First-principles data

Formula; Symmetry; System; Functional; Remark; Result; experiment
LiScC2; P4/nmm; -; PET-OMat-S (machine-learned potential); -; "single-crystal elastic constant C44 66.86 GPa; Poisson's ratio (Voigt–Reuss–Hill average) 0.203; longitudinal wave speed cL in a polycrystal 8.180 km s⁻¹; transverse wave speed cT in a polycrystalline solid 4.992 km s⁻¹; elastic Debye temperature θD 743.0 K"; -
ordered In0.5Al0.5As0.5Sb0.5; P3m1; -; PBE+D3(BJ); -; "single-crystal elastic constant C44 20.99 GPa; Poisson's ratio (Voigt–Reuss–Hill average) 0.287; HV (empirical estimate) 4.015 GPa; longitudinal wave speed cL in a polycrystal 4.281 km s⁻¹; transverse wave speed cT in a polycrystalline solid 2.341 km s⁻¹; elastic Debye temperature θD 253.1 K"; -
SnHgSTe; P4/mmm; -; PET-OMat-S (machine-learned potential); -; "single-crystal elastic constant C44 15.99 GPa; Poisson's ratio (Voigt–Reuss–Hill average) 0.316; longitudinal wave speed cL in a polycrystal 3.110 km s⁻¹; transverse wave speed cT in a polycrystalline solid 1.612 km s⁻¹; elastic Debye temperature θD 177.6 K"; -
cinnabar-type CdTe; P3221; on the lattice of HgTe; PBE; doubtful; "single-crystal elastic constant C44 15.68 GPa; Poisson's ratio (Voigt–Reuss–Hill average) 0.299; longitudinal wave speed cL in a polycrystal 2.961 km s⁻¹; transverse wave speed cT in a polycrystalline solid 1.587 km s⁻¹; elastic Debye temperature θD 163.2 K"; "unstrained CdTe (F-43m): Debye temperature = 162.7 K (single crystal, from elastic constants); unstrained CdTe (zincblende, F-43m): Poisson's ratio = 0.41, longitudinal speed of sound = 3.4 km/s (300 K), transverse speed of sound = 1.7 km/s (300 K)"
gold; -; -; LAK; -; single-crystal elastic constant C44 15.54 GPa; C44 = 45.4 GPa (single crystal, 0 K)
Al2NP; P3m1; -; PET-MAD-S 1.6 (machine-learned potential); -; "single-crystal elastic constant C44 60.87 GPa; Poisson's ratio (Voigt–Reuss–Hill average) 0.269; HV (empirical estimate) 10.07 GPa; longitudinal wave speed cL in a polycrystal 8.752 km s⁻¹; transverse wave speed cT in a polycrystalline solid 4.918 km s⁻¹; elastic Debye temperature θD 662.1 K"; -
ordered In0.5Sc0.5N; P4/mmm; -; PET-MAD-S 1.6 (machine-learned potential); -; single-crystal elastic constant C44 134.7 GPa; -
ordered GaTe0.25Se0.25S0.5; P3m1; -; PET-MAD-S 1.6+D3(BJ) (machine-learned potential); -; single-crystal elastic constant C44 10.38 GPa; -
cadmium thiogallate; Fd-3m; -; LDA; -; "single-crystal elastic constant C44 50.85 GPa; Poisson's ratio (Voigt–Reuss–Hill average) 0.351"; -
platinum disulfide; P-3m1; -; PBE+D3(BJ); -; single-crystal elastic constant C44 48.88 GPa; -
ordered MgS0.4Se0.6; I-4m2; -; PET-OMat-S (machine-learned potential); -; "single-crystal elastic constant C44 23.58 GPa; Poisson's ratio (Voigt–Reuss–Hill average) 0.348; longitudinal wave speed cL in a polycrystal 5.069 km s⁻¹; transverse wave speed cT in a polycrystalline solid 2.449 km s⁻¹; elastic Debye temperature θD 278.9 K"; -
ordered In0.8Ga0.2P; I-4m2; -; PET-OMAD-S (machine-learned potential); -; "single-crystal elastic constant C44 43.85 GPa; Poisson's ratio (Voigt–Reuss–Hill average) 0.292; HV (empirical estimate) 4.923 GPa; longitudinal wave speed cL in a polycrystal 4.875 km s⁻¹; transverse wave speed cT in a polycrystalline solid 2.641 km s⁻¹; elastic Debye temperature θD 303.0 K"; -